Comparing methods with experiment: volume

C15 ZrCo2 (Fd-3m)
- calculated, PBE0: 15.27 Å³/atom
- calculated, DFT-PBEsol: 13.1 Å³/atom
- calculated, DFT (LDA): 12.75 Å³/atom
- experiment: 13.89 Å³/atom (diffraction)

C16H22N2O4S (P1)
- calculated, r²SCAN+rVV10: 9.09 Å³/atom
- calculated, rVV10: 9.221 Å³/atom
- experiment: 9.77 Å³/atom (173 K, diffraction)

C6H9ClCuN2O4 (P-1)
- calculated, r²SCAN+rVV10: 9.29 Å³/atom
- experiment: 10.00 Å³/atom (296 K, diffraction)

MnSeO4 (Pnma)
- calculated, PBE+U: 14.25 Å³/atom
- calculated, r²SCAN+U+rVV10: 13.28 Å³/atom
- calculated, r²SCAN+U: 13.56 Å³/atom
- experiment: 13.39 Å³/atom (diffraction)

C5N6 (P3221)
- calculated, r²SCAN+rVV10: 13.77 Å³/atom
- calculated, DFT-r2SCAN: 15.03 Å³/atom
- experiment: 14.31 Å³/atom (150 K, diffraction)

(C6H12N10)Cl2 (P-1)
- calculated, r²SCAN+rVV10: 9.99 Å³/atom
- experiment: 10.36 Å³/atom (293 K, diffraction)
- experiment: 10.28 Å³/atom (173 K, diffraction)

C3H3O3N3 (C2/c)
- calculated, r²SCAN+rVV10: 9.51 Å³/atom
- experiment: 9.82 Å³/atom (diffraction)
- experiment: 10.08 Å³/atom (293 K, diffraction)

H3Cu2O3Cl (R-3m)
- calculated, SevenNet-l3i5 (machine-learned potential): 10.83 Å³/atom
- calculated, DFT-PBEsol: 10.34 Å³/atom
- calculated, DFT-r2SCAN: 10.5 Å³/atom
- experiment: 10.50 Å³/atom (diffraction)